We ran GFN1-xTB (tight binding) on In8P3As5 [R3m] and found that its volume is 27 Å³/atom.
We ran EAM (force field) on Ti2CoCu [P21/m] and found that its volume is 15 Å³/atom.
When TaNbP2 [Imm2] (Imm2 order with 33% unlike pairs) is calculated with DFT-r2SCAN, the volume is 16 Å³/atom.
When ZrNb2RuSi4 [Pm] is calculated with optB88-vdW, the volume is 16 Å³/atom.
We ran SevenNet-0 (machine-learned potential) on Mg7ZnO8 [P2/m] (at 4.5 GPa) and found that its volume is 9 Å³/atom.
When PbSi9 [R3m] (at 6 GPa) is calculated with DFT-PBE, the volume is 21 Å³/atom.
We ran DFT-PBEsol on CN2O2Pr2 [P-3m1] (+1.5% uniaxial strain along [11-20]) and found that its volume is 15 Å³/atom.
When HfSe4Ti [Cmmm] (+4.5% uniaxial strain along [100]) is calculated with DFT-PBEsol, the volume is 24 Å³/atom.
When F5Mn2Rb [Imma] is calculated with PBE+U, the volume is 18 Å³/atom.
When AlAs4Ga3 [P3m1] (+1.5% biaxial strain in the (0001) plane) is calculated with SevenNet-0 (machine-learned potential), the volume is 24 Å³/atom.
We ran CHGNet 0.3.0 (machine-learned potential) on FeO3P [P4mm] (at 5 GPa) (remark: doubtful: it relaxed to a cell whose proportions differ from the given one's by over 8%) and found that its volume is 11 Å³/atom.
When Cs2SnI6 [Fm-3m] (+2% uniaxial strain along [001]) is calculated with PET-OMAD-S (machine-learned potential), the volume is 43 Å³/atom. In experiments on unstrained Cs2SnI6 (Fm-3m), the volume is 43.67 Å³/atom (293 K, diffraction).
We ran DFT-PBE on AsIn5P4 [R3m] (-1.5% biaxial strain in the (0001) plane) and found that its volume is 26 Å³/atom.
We ran DFT-PBE on O6Pb2SnTi [Pmm2] and found that its volume is 14 Å³/atom.
We ran DFT-r2SCAN on AgCoSn8 [C222] and found that its volume is 24 Å³/atom.
We ran MACE-MPA-0 (machine-learned potential) on AsGaSn2Y2 [Amm2] and found that its volume is 24 Å³/atom.